Calculated properties

Task: estimate the PBEsol result for NbTaCSi (#25).
Answer: lowest optical phonon at the zone centre (negative if imaginary) 124.3 cm⁻¹

Q: What does r2SCAN give for ordered NiGe0.25Si0.75 (#146)?
A: The volume is 11.5 Å³ per atom.

Task: estimate the PET-MAD-S 1.6 (machine-learned potential) result for C15 YAl2 (+0.5% biaxial strain in the (001) plane).
Answer: volume 20.4 Å³ per atom

Task: estimate the PET-OMat-S+D3(BJ) (machine-learned potential) result for PbTiI6 (#146).
Answer: bulk modulus 12 GPa

Q: What does vdW-DF2 give for ordered Hf0.5Zr0.5O2 (#115) (+3% uniaxial strain along [110])?
A: The calculated band gap is 3.82 eV.

Q: What does PBEsol give for MnP-type NiSi (-1.2% biaxial strain in the (001) plane)?
A: The lattice constant a is 5.057 Å, the lattice constant b is 3.310 Å, the lattice constant c is 5.583 Å, the density is 6.168 g/cm³, the mean distance to the nearest neighbour is 2.256 Å and the shortest distance from Ni to its first shell of neighbours is 2.256 Å.
In experiments on NiSi (Pnma), a = 5.175, b = 3.332, c = 5.609 Å (diffraction, on the paper's own axes). In experiments on unstrained NiSi (orthorhombic, Pnma), the density is 5.97 g/cm³ (calculated from X-ray lattice constants).

Task: estimate the r2SCAN result for Ba3NiRuO6 (#15).
Answer: net moment 0.00 μB per atom

Task: estimate the PBEsol result for Fe5ZnO8 (F-43m) (-0.5% uniaxial strain along [111]) (remark: not the ground state).
Answer: density of states within about 0.4 eV of the Fermi level 0.751 states/eV per atom, spin polarisation near the Fermi level -94.43 %, largest spin moment on one atom 3.364 μB, energy relative to the unstrained cell 0.076 meV/atom and uniaxial stress, positive in tension -0.556 GPa

Task: estimate the MACE-MPA-0 (machine-learned potential) result for Pd3In5Al (P3m1).
Answer: energy of formation -0.41 eV per atom

Q: What does PBEsol give for In6Ga2Te7S (#38) (-1% uniaxial strain along [100])?
A: The energy relative to the unstrained cell is 0.578 meV/atom and the uniaxial stress, positive in tension is -0.647 GPa.

Q: What does r2SCAN+rVV10 give for WTiSe2Te2 (#187) (+1.5% biaxial strain in the (0001) plane)?
A: The calculated band gap is 0.00 eV.

Q: What does PBEsol give for HfZrTi2O8 (#44) (+1.6% biaxial strain in the (001) plane)?
A: The longest distance from Hf to its first shell of neighbours is 2.088 Å and the strain normal to the (001) plane is -0.907 %.

Task: estimate the PBE+D3(BJ) result for HfTa2S5Se (P3m1).
Answer: volume 19.9 Å³ per atom

Q: What does TASK give for Cd4SSe2Te (P3m1) (+1% biaxial strain in the (0001) plane)?
A: The calculated smallest direct gap is 1.472 eV.

Task: estimate the rev-vdW-DF2 result for ordered MoSe0.5Te1.5 (#156) (+0.75% biaxial strain in the (0001) plane).
Answer: hole mass (harmonic mean over directions) 1.534 m_e, energy relative to the unstrained cell 1.250 meV/atom and mean in-plane stress, positive in tension 1.196 GPa

Q: What does LDA give for Pt3ZnO6 (Cmmm) (remark: doubtful: it includes the strain energy of another functional's geometry)?
A: The energy of formation is -1.03 eV per atom.

Q: What does PBE give for ordered Hf0.25Ti0.75O2 (#65) (+4.5% biaxial strain in the (010) plane, other dimensions held)?
A: The mean distance to the nearest neighbour is 2.026 Å, the shortest distance from Hf to its first shell of neighbours is 2.100 Å and the longest distance from Hf to its first shell of neighbours is 2.141 Å.

Q: What does HSE06 give for HfNbNO3 (#4)?
A: The calculated smallest direct gap is 3.855 eV.

Q: What does PBEsol give for ordered W0.5Mo0.5N (#164) (-1% biaxial strain in the (0001) plane)?
A: The density of states within about 0.2 eV of the Fermi level is 0.431 states/eV per atom, the mean Fermi velocity is 7.524 10⁵ m/s, the energy relative to the unstrained cell is 4.612 meV/atom and the mean in-plane stress, positive in tension is -7.438 GPa.

Q: What does PBE give for ordered Ta0.25Nb0.75P (#1) (Cm order)?
A: The calculated band gap is 0.00 eV.

Task: estimate the LDA result for MnSe (#26) (-2% uniaxial strain along [100]).
Answer: largest spin moment on one atom 3.719 μB, energy relative to the unstrained cell 1.145 meV/atom and uniaxial stress, positive in tension -0.807 GPa

Task: estimate the rigid-ion Morse (force field) result for MgZnZr2O6 (#8) (remark: without LO-TO splitting).
Answer: top optical phonon 817 cm⁻¹

Q: What does HSEsol give for Hg2PbSnS4 (#65)?
A: The calculated band gap is 0.00 eV.

Task: estimate the rev-vdW-DF2 result for Fe2PAsSe6 (Cm).
Answer: mean distance from the Fe site to its 6 nearest neighbours 2.405 Å

Task: estimate the PBE+U result for KNa3MnO4 (P-1).
Answer: net moment 0.33 μB per atom

Task: estimate the PBE result for WMo2 (Fmmm) (-2% biaxial strain in the (100) plane).
Answer: longest distance from Mo to its first shell of neighbours 2.728 Å and strain normal to the (100) plane 1.531 %

Q: What does PBE give for MgCdZnTe3 (#156)?
A: The density is 4.851 g/cm³, the mean distance to the nearest neighbour is 2.759 Å, the lattice constant a is 4.544 Å, the lattice constant c is 11.20 Å and the mean distance from the Te site to its 4 nearest neighbours is 2.790 Å.

Task: estimate the optB88-vdW result for BaCaTi2O6 (#225) (-0.75% biaxial strain in the (111) plane).
Answer: calculated smallest direct gap 1.831 eV

Q: What does PBE give for Mn3Ni3Sn2 (Pm) (+2.4% uniaxial strain along [100])?
A: The net moment is 0.56 μB per atom.
As measured, unstrained Ni1.5Mn1.5Sn (alloy, Fm-3m) has a saturation moment per atom of 1 μB (3 K, SQUID M(H) extrapolated from 7 T to zero field).

Q: What does PBE give for CdZn2SSe2 (Cm) (+0.5% uniaxial strain along [100])?
A: The calculated smallest direct gap is 0.949 eV.

Q: What does PBEsol+U give for Sr3MgCoO6 (#167) (spins ferromagnetic)?
A: The largest spin moment on one atom is 3.331 μB.

Task: estimate the mBJ result for ScYN2 (#12) (remark: doubtful).
Answer: mean electron mass 0.32 electron masses